Simulation summary

MgV3N (Pm-3m), on the lattice of MgTi3N
functional: MS0
theoretical electronic band gap: 0.00 eV

tetragonal LaPd₆Pb (P4/mmm)
functional: HSE
theoretical electronic band gap: 0.00 eV

orthorhombic Hf₃Al₅ (Pmmm)
functional: HSE
theoretical electronic band gap: 0.00 eV

hexagonal arsenic monosulfide (AsS) (P6₃/mmc)
functional: HSE06+D3(BJ)
theoretical electronic band gap: 0.00 eV
expt.: AsS (α-realgar, P21/c): band gap = 2.4 eV

BaB2GeO6 (R-3)
functional: DD-r2SCANH
theoretical electronic band gap: 7.86 eV

tetragonal Ti₂Fe₂Ir₂SnAl (P4̄m2)
functional: GGA-PBEsol
theoretical electronic band gap: 0.00 eV

monoclinic MgZn₇O₈ (Cm), (100) biaxial strain, ε = +1.6%
functional: HSE06@PBE
theoretical electronic band gap: 2.77 eV

tetragonal SiGe (I4̄)
functional: HSE
theoretical electronic band gap: 1.08 eV
expt.: Si0.5Ge0.5 (alloy, amorphous): optical gap = 1.45 eV (film, hydrogenated a-Si,Ge:H, about 50 at.% Ge, glow discharge, Tauc plot)

trigonal Mg₄Zn₂STe₅ (P3m1)
functional: HSE03+SOC
theoretical electronic band gap: 0.00 eV

tetragonal AgAlHfSe₄ (I4̄)
functional: GGA-PBEsol
theoretical electronic band gap: 1.67 eV

orthorhombic MoNi₃ (Pmmn), (001) biaxial strain, ε∥ = +2.4%, ε⊥ = 0
functional: DFT-LDA
theoretical electronic band gap: 0.00 eV

rhombohedral Hg₂Pb₃SSe₄ (R3m)
functional: r2SCANh
theoretical electronic band gap: 0.75 eV

tetragonal C₄H₁₂Br₂CuN₂₀ (P4nc), using the C₄H₁₂Cl₂CuN₂₀ cell parameters
functional: r2SCAN-L
theoretical electronic band gap: 0.60 eV

Sr2FeNbO6 (C2/m), +2.4% uniaxial strain along [010]
functional: HISS
remark: not the ground state
theoretical electronic band gap: 3.62 eV
expt.: unstrained Sr2FeNbO6 (cubic double perovskite, Fm-3m): band gap = 2.06 eV

tetragonal lutetium pyrogermanate
functional: DSH
theoretical electronic band gap: 7.35 eV

cubic MnPd₂Sn (Fm3̄m)
functional: AM05
theoretical electronic band gap: 0.00 eV

monoclinic Zr₃W₃C₅ (Cm), (001) biaxial strain, ε = -2%
functional: GGA-PBEsol
theoretical electronic band gap: 0.00 eV

InGaAl8As4P6 (Pm), +0.75% biaxial strain in the (001) plane
functional: evGW@r2SCAN
theoretical electronic band gap: 2.15 eV

orthorhombic AgCNS, -2% [001] uniaxial strain
functional: HSE
theoretical electronic band gap: 3.58 eV
expt.: AgCNS (C2/c): band gap = 3.4 eV (powder, nanostructure, diffuse reflectance)

monoclinic C₃IN (P2₁/m)
functional: HSE06+D3
theoretical electronic band gap: 4.36 eV

Ba2LuRuO6 (Fm-3m), started as P-1
functional: SOGGA
remark: not the ground state
theoretical electronic band gap: 0.00 eV

orthorhombic yttrium scandate (YScO₃) (Pmn2₁)
functional: HSE
theoretical electronic band gap: 3.74 eV
expt.: YScO3 (phase not stated): band gap = 5.8 eV (film, co-sputtered on Ge)

monoclinic LaZnHfAs₃ (P2₁/m), +2.4% [001] uniaxial strain
functional: MS-B86bl
theoretical electronic band gap: 0.00 eV

θ-TaN (P-6m2), -2.4% biaxial strain in the (10-10) plane
functional: revTPSS
theoretical electronic band gap: 0.00 eV
expt.: unstrained TaN (ε, hexagonal B35): band gap = 0 eV (a metal, no gap)